Computed values

Formula & Space group & Case & Method & Remark & net spin moment [μB/atom] & measured \\
\hline
Fe$_2$NiZnN & #123 & - & optB86b-vdW & - & 0.8 & - \\
SrFeF$_6$ & #148 & - & SOGGA11 & - & 0.2 & - \\
Cu$_2$MnGeSe$_3$Te & #8 & - & PBEsol & - & 0.6 & - \\
FePtNi & #107 & - & r2SCAN & - & 1.4 & - \\
Ag2AuCoO4 & Pm & - & r2SCANh & doubtful: it relaxed to a cell whose proportions differ from the given one's by over 8% & 0.0 & - \\
ScFeO$_3$ & #167 & - & r2SCAN+SOC & - & 1.0 & - \\
CoNi$_2$Mn & #166 & - & r2SCAN+rVV10 & - & 1.7 & - \\
La2Co4Ge3As & Amm2 & - & HSE06 & - & 0.7 & - \\
full-Heusler MnCo$_2$Sn & - & (001) biaxial strain, ε = -3% & r2SCAN & - & 1.3 & unstrained MnCo2Sn (Fm-3m): saturation moment per atom 1.235 μB (powder, 5 K, SQUID) \\
FeCoB & #46 & - & HSEsol & - & 1.5 & - \\
Co2ZnSn & Fm-3m & - & rMGGAC & doubtful: the run may have ended in a false, metastable or unconverged electronic or spin state & 0.3 & - \\
Heusler TiCo$_2$Al & #225 & uniaxial strain ∥ [110]: +2%, transverse dimensions constant & PBEsol & - & 0.2 & unstrained TiCo2Al (L2_1, Fm-3m): saturation moment per atom 0.177 μB \\